- Ge2Si in P3m1: r2SCAN lattice constant a 3.934 Å, lattice constant c 19.51 Å
- MoGe in P2₁3: PET-OMAD-S (machine-learned potential) volume 15.1 Å³ per atom
- WTaSTe₃ in Pm: PBE (remark: doubtful: it relaxed to a cell whose proportions differ from the given one's by over 8%) computed band gap 0.00 eV
- CoCuAl3 in P3m1: PBEsol lattice constant a 4.034 Å, lattice constant c 4.907 Å
- ordered Ba₀.₇₅Sr₀.₂₅O in Pm3̄m: r2SCAN mean electron mass 0.48 electron masses
- CsRbSnI₆ in F4̄3m, Hf-on-Sn substitution, 1 in 4: HSE03 computed widest gap near the Fermi level 1.103 eV, computed gap between filled and empty levels 0.849 eV
- CaCd3C4O12 in P-1: mBJ mean electron mass 0.86 electron masses
- MgCdZnTe3 in P3m1, neutral Zn-on-Mg antisite, 24-atom cell, from the pure elements: r2SCAN (remark: doubtful: it includes the strain energy of another functional's geometry) defect formation energy 1.09 eV
- In in I4/mmm, (001) surface, 11.6 Å film: MACE-MPA-0 (machine-learned potential) (remark: doubtful) surface energy 0.36 J/m² [observed: In (I4/mmm): mean surface energy 0.6 J/m²]
- ordered SnSe₁.₂₅S₀.₇₅ in Cm, 2D form, 2 layers: SCAN (remark: doubtful) electron affinity 5.44 eV
- Si₄C₃Ge in Amm2: LDA density of states within about 0.4 eV of the Fermi level 0.102 states/eV per atom
- ordered TiSi₀.₅Ge₀.₅ in Pmmm: PBE lattice constant a 3.662 Å, lattice constant b 3.783 Å, lattice constant c 4.464 Å
- BaMn2P2 in I4/mmm: PBEsol density of states within about 0.2 eV of the Fermi level 0.646 states/eV per atom, spin polarisation near the Fermi level -41.29 %, largest spin moment on one atom 1.452 μB [observed: BaMn2P2 (ThCr2Si2-type tetragonal, I4/mmm): ordered moment 4.2 μB (powder, for Mn, neutron diffraction)]
- brookite TiO₂, (010) slab, 9.2 Å film: LDA ionization potential 8.22 eV [observed: TiO2 (phase not stated): ionisation energy 7.3 eV]
- ordered MoS₁.₅Se₀.₅ in P3m1, neutral native Mo interstitial, 24-atom cell, from the pure elements: rev-vdW-DF2 defect formation energy 2.80 eV
- ordered Hf₀.₆Zr₀.₄N in C2/m, Sn-on-Hf substitution (site 2 of 2), 1 in 9: optB88-vdW density of states within about 0.4 eV of the Fermi level 0.296 states/eV per atom